GaAs (gallium(III) arsenide)
functional: BLYP
c<sub>33</sub>: 86.0 GPa
c<sub>44</sub>: 46.4 GPa
c<sub>66</sub>: 46.4 GPa
observed: C44 59.4 GPa (zinc blende)

TaCl<sub>5</sub> (tantalum pentachloride) (C2/m, monoclinic)
functional: vdW-DF2
formation enthalpy: -1.63 eV/atom
observed: formation enthalpy -859 kJ/mol (monoclinic, 298 K)

spinel zinc gallate
functional: LAK
unit-cell parameter a: 8.415 Å
observed: a = 8.331 Å (spinel, single crystal)

brannerite-type magnesium metavanadate
functional: PBE+U
remark: it relaxed far from the starting structure
unit-cell parameter a: 10.118 Å
b lattice parameter: 3.509 Å
c-axis lattice parameter: 7.046 Å
∠(a, c): 97.45 deg
observed: a = 9.296, b = 3.5, c = 6.741 Å (monoclinic brannerite-type, powder XRD, on the paper's own axes)